Simulation summary

* Cs2In2(Te4O10)(TeO3)2 in P-1: LAK theoretical direct gap Eg^dir 3.70 eV
* ilmenite-type nickel(II) titanate: r²SCANh V/N 10 A^3/atom [experimental value: volume = 10.11 Å³/atom (diffraction)]